{"formula": "SnHfSi₂O₇", "sg": "C2", "xc": "DFT-PBEsol", "average electron effective mass [m₀]": 1.16}
{"formula": "SnSe₂", "sg": "I4̄2d", "case": "uniaxial [110] strain of -4.5%, laterally clamped", "xc": "vdW-DF2", "remark": "doubtful: it relaxed to a cell whose proportions differ from the given one's by over 8%", "energy difference ΔE with respect to the unstrained lattice [meV/atom]": 7.806, "uniaxial stress (tension positive) [GPa]": -1.302}
{"formula": "rhombohedral Sb2Te3", "sg": "R-3m", "case": "+2.4% shear strain between [11-20] and [0001]", "xc": "r²SCAN+D3(BJ)", "energy difference ΔE with respect to the unstrained lattice [meV/atom]": 1.210, "tangential stress [GPa]": 0.488}
{"formula": "Hf₃Co₄Zn", "sg": "R3̄m", "xc": "DFT-r2SCAN", "V/N [Å³ per atom]": 14.6}
{"formula": "Ga₃N₂P", "sg": "I4̄m2", "xc": "DFT-HSE06", "lowest q = 0 optical phonon frequency ν_opt (minus sign if imaginary) [cm^-1]": 121.1}
{"formula": "Ga₂SeTe₂", "sg": "Imm2", "xc": "DFT-r2SCAN", "longest Te–neighbour distance in the first coordination sphere [Å]": 2.672}
{"formula": "La4PAsSb2", "sg": "P2/m", "case": "+1% uniaxial strain along [001]", "xc": "PET-OMat-S (machine-learned potential)", "energy difference ΔE with respect to the unstrained lattice [meV/atom]": 0.671, "uniaxial stress (tension positive) [GPa]": 0.668}
{"formula": "PtZnAg2", "sg": "P-6m2", "xc": "DFT-HSE06", "D(E) averaged from about 0.2 eV below to about 0.2 eV above EF [states/eV per atom]": 0.245, "average Fermi velocity [10⁵ m/s]": 10.28}
{"formula": "Ca₂MgS₃", "sg": "Immm", "xc": "DFT-PBEsol", "static relative permittivity": 16.5}
{"formula": "TaTiC₂", "sg": "Pmmn", "xc": "DFT-r2SCAN", "mass per unit volume [g/cm³]": 9.855, "mean nearest-neighbor separation [Å]": 2.185, "lattice parameter along the a axis [Å]": 3.112, "lattice constant b [Å]": 4.406, "lattice parameter c [Å]": 6.214, "mean bond length between the Ti site and its 6 nearest neighbours [Å]": 2.193}
{"formula": "MgCu2SnSe4", "sg": "I-4", "xc": "DFT-HSE06", "V/N [Å³ per atom]": 24.3}
{"formula": "K2NiF4-type Ba₂SnO₄", "xc": "PET-OMat-S (machine-learned potential)", "V/N [Å³ per atom]": 17.1, "experimental value": "volume 16.17 Å³/atom (diffraction)"}
{"formula": "SnGeS4", "sg": "P21", "xc": "rVV10", "average electron effective mass [m₀]": 0.35}
{"formula": "Cs₂MgBrClI₂", "sg": "Immm", "xc": "DFT-r2SCAN", "formation energy per atom [eV per atom]": -1.94}
{"formula": "VMo₂S₄", "sg": "C2/m", "xc": "OFR2", "remark": "not the ground state", "magnetization M [μ_B/atom]": 0.37}
{"formula": "PbSe", "sg": "P6₃/mmc", "xc": "HSE12", "calculated energy band gap [eV]": 0.16, "experimental value": "PbSe (halite, Fm-3m): band gap 0.26 eV (298 K)"}
{"formula": "Co₄CuAgAl₂", "sg": "Cmmm", "case": "(001) biaxial strain, ε = +4.5%", "xc": "DFT-PBEsol", "magnetization M [μ_B/atom]": 0.57}
{"formula": "ordered CaMg₂Te₂.₅S₀.₅", "sg": "C2/m", "xc": "DFT-PBEsol", "formation energy per atom [eV per atom]": -1.15}
{"formula": "Ca₂MnO₃", "sg": "Immm", "xc": "DFT-HSE06", "formation energy per atom [eV per atom]": -2.51}
{"formula": "Hf₃MoRu₂", "sg": "P4/mmm", "xc": "DFT-HSE06", "formation energy per atom [eV per atom]": -0.63}
{"formula": "Co4Ti3Mn", "sg": "Im-3m", "xc": "optB88-vdW", "remark": "doubtful: it includes the strain energy of another functional's geometry", "formation energy per atom [eV per atom]": -0.37}
{"formula": "ordered CuAl₀.₅Ga₀.₅S₀.₅Te₁.₅", "sg": "P1", "xc": "r²SCAN+D3(BJ)-ATM", "remark": "doubtful", "mean high-frequency relative permittivity": 9.360, "n_avg (long-wavelength limit, mean over directions)": 3.059}
{"formula": "YScGe₂O₇", "sg": "C2", "xc": "DFT-PBEsol", "formation energy per atom [eV per atom]": -2.64}
{"formula": "In₂Si", "sg": "I4/mcm", "xc": "DFT-HSE06", "V/N [Å³ per atom]": 23.0}
{"formula": "KAgO2", "sg": "C2/c", "case": "+1.5% biaxial strain in the (001) plane, other dimensions held", "xc": "DFT-r2SCAN", "lowest q = 0 optical phonon frequency ν_opt (minus sign if imaginary) [cm^-1]": 94.70, "mean high-frequency relative permittivity": 3.703, "n_avg (long-wavelength limit, mean over directions)": 1.924}
{"formula": "ZrGaIn₂", "sg": "I4/mmm", "xc": "DFT-PBEsol", "θD from elastic constants [K]": 340.5}
{"formula": "ordered PtSe₀.₂₅S₀.₇₅", "sg": "I4̄2m", "xc": "PET-MAD-S 1.6 (machine-learned potential)", "formation energy per atom [eV per atom]": -0.50}
{"formula": "GaAl₂BAs₄", "sg": "Pm", "xc": "DFT-r2SCAN", "lowest q = 0 optical phonon frequency ν_opt (minus sign if imaginary) [cm^-1]": 86.30}
{"formula": "MgSiN2", "sg": "R3m", "xc": "r²SCANh", "calculated minimum direct band gap [eV]": 2.863, "experimental value": "MgSiN2 (Pna21): smallest direct gap 6.35 eV (film, optical transmittance)"}
{"formula": "Ba₂IrO₄", "sg": "I4/mmm", "case": "-1.5% [110] uniaxial strain", "xc": "TM", "D(E) averaged from about 0.2 eV below to about 0.2 eV above EF [states/eV per atom]": 0.532, "energy difference ΔE with respect to the unstrained lattice [meV/atom]": 1.969, "uniaxial stress (tension positive) [GPa]": -2.586}
{"formula": "ordered WTiGe₁.₅Si₂.₅", "sg": "P4mm", "xc": "DFT-r2SCAN", "basal-plane ρe-ph at 300 K [μΩ·cm]": 17.91, "phonon-induced electrical resistivity in the c direction at 300 K [μΩ·cm]": 24.67, "electron-phonon coupling constant λ": 0.359, "average distance an electron travels between collisions at 300 K [nm]": 9.357}
{"formula": "Pb₆SSe₃Te₂", "sg": "Pmm2", "xc": "DFT-PBEsol", "formation energy per atom [eV per atom]": -0.46}